First-principles data

Q: What does LDA give for hexagonal Ta₄SnC₂S in No. 187 (remark: doubtful: it includes the strain energy of another functional's geometry)?
A: The E_f is -0.67 eV atom⁻¹.

Task: estimate the HSE06 result for tetragonal K₂SCl₄I₂ in No. 139.
Answer: theoretical minimum direct band gap 2.115 eV

Task: estimate the MACE-MPA-0 (machine-learned potential) result for triclinic HfTi₃CN₂ in No. 1 (-0.8% [100] uniaxial strain).
Answer: cell volume per atom 11.7 Å^3/atom

Task: estimate the PBEsol result for cubic Mo₄Ag₃O₁₂ in No. 204.
Answer: E_f -1.57 eV atom⁻¹

Q: What does PET-OMAD-S (machine-learned potential) give for cubic CsPbBr3 in Pm-3m (-4.5% uniaxial strain along [001], other dimensions held)?
A: The energy relative to the unstrained structure is 15.51 meV atom⁻¹ and the σ (uniaxial, tension positive) is -2.983 GPa.

Q: What does CAM-B3LYP give for orthorhombic perovskite strontium zirconium oxide in No. 62?
A: The cell volume per atom is 13.9 Å^3/atom.
As measured, it has a volume of 13.79 Å³/atom (diffraction).

Task: estimate the r2SCAN result for KBrCl6 in C2/m (remark: doubtful).
Answer: electron band mass 0.56 m_e

Q: What does WC give for orthorhombic ordered SrCaSi₀.₅Ge₀.₅ in No. 74?
A: The theoretical VBM–CBM gap is 0.31 eV.

Task: estimate the r2SCAN result for orthorhombic Ta₃VNi₂ in No. 42.
Answer: cell volume per atom 14.8 Å^3/atom

Q: What does PET-OMat-S (machine-learned potential) give for tetragonal PtAl₄Ga in No. 123?
A: The C44 is 56.39 GPa, the Poisson's ratio (Hill) is 0.288, the longitudinal sound speed in the polycrystalline material is 5.037 km/s, the transverse sound velocity vt of the polycrystalline aggregate is 2.746 km/s and the Debye temperature derived from elastic moduli is 348.1 K.

Q: What does HSE06+D3 give for hexagonal Ne (neon) in No. 194 (remark: doubtful: two programs disagree under rVV10)?
A: The hole effective mass (harmonic mean over directions) is 6.324 m_e.

Task: estimate the LDA result for monoclinic Ca₂Ag₇AuP₄ in No. 6 (ε_biax = +2.4% in the (001) plane).
Answer: average DOS within approximately ±0.4 eV of the Fermi level 0.188 states/eV per atom